Computed values

r2SCAN meta-GGA gives monoclinic SiGe$_{3}$O$_{8}$ in C2 a V/N of 14.5 Å^3/atom.

DFT-LDA gives diamond-cubic Ge in Fd-3m a V/N of 21.8 Å^3/atom. In the lab, it shows a volume of 22.63 Å³/atom (298 K, diffraction).

DFT-LDA gives rhombohedral Ti$_{2}$N$_{2}$ClBr in R3m a V/N of 14.7 Å^3/atom.

DFT (PBEsol) predicts that K4ZnCd3O6 in P1 has a V/N of 17.3 Å^3/atom.

MACE-MPA-0 (machine-learned potential) predicts that monoclinic TiSiCO$_{6}$ in P2 has a V/N of 13.6 Å^3/atom.

BLYP gives ZrSiS in P4/nmm a V/N of 18.2 Å^3/atom. When it is measured, the volume is 16.86 Å³/atom (diffraction).

SevenNet-0 (machine-learned potential) predicts that orthorhombic Ge$_{2}$N$_{2}$O in Cmc2$_{1}$ has a V/N of 14.3 Å^3/atom. Experiment gives it a volume of 13.68 Å³/atom (diffraction).

MACE-MPA-0 (machine-learned potential) gives orthorhombic Y$_{3}$As$_{2}$P in Immm a V/N of 24.2 Å^3/atom.

PET-OMat-S (machine-learned potential) predicts that monoclinic HfTiGe$_{2}$Si$_{2}$ in C2 has a V/N of 16.2 Å^3/atom.

DFT (PBE) gives sodalite-type MgO a V/N of 14.8 Å^3/atom. As measured, MgO (Fm-3m) has a volume of 9.44 Å³/atom (diffraction).

DFT (PBEsol) gives rhombohedral LuBiAl$_{2}$O$_{6}$ in R3 a V/N of 10.7 Å^3/atom.

PET-OMat-S (machine-learned potential) gives monoclinic SrLaI$_{4}$ in C2/c a V/N of 40.4 Å^3/atom. Measurements on SrLaI4 (C2/c) find a volume of 38.87 Å³/atom (diffraction).

MACE-MPA-0 (machine-learned potential) gives cubic Co$_{3}$Al in Pm-3m a V/N of 11.3 Å^3/atom.

PBE+D3(BJ) predicts that hexagonal WS$_{2}$ in P6$_{3}$/mmc has a V/N of 17.4 Å^3/atom. As measured, it has a volume of 17.68 Å³/atom (diffraction).

PBE+D3(BJ) predicts that orthorhombic WMoS$_{4}$ in Pmma has a V/N of 17.3 Å^3/atom.

WC gives Ba2ZrTiO6 in Fm-3m a V/N of 13.5 Å^3/atom.

r2SCAN meta-GGA predicts that α-quartz SiO2 in P3221 has a V/N of 12.7 Å^3/atom. As measured, it has a volume of 12.58 Å³/atom (diffraction).

DFT (PBEsol) gives monoclinic Y$_{2}$Sc$_{4}$InGaN$_{8}$ in Pm a V/N of 11.9 Å^3/atom.

DFT (PBEsol) gives Nb$_{2}$SC MAX phase a V/N of 13.3 Å^3/atom.

DFT (PBEsol) predicts that wurtzite CdSe has a V/N of 28.3 Å^3/atom. Experiment gives CdSe (P63mc) a volume of 28.05 Å³/atom (diffraction).

MEAM (force field) gives D023 TiAl$_{3}$ in I4/mmm a V/N of 16.4 Å^3/atom.

PET-OMat-S (machine-learned potential) predicts that trigonal Te$_{2}$MoO$_{9}$ in P-3m1 has a V/N of 13.9 Å^3/atom.

LDA+U gives SnTiO4 in P312 (remark: doubtful: it relaxed to a cell whose proportions differ from the given one's by over 8%) a V/N of 22.1 Å^3/atom.

DFT-LDA gives Te-I a V/N of 32.1 Å^3/atom. As measured, Te (P3121) has a volume of 33.77 Å³/atom (diffraction).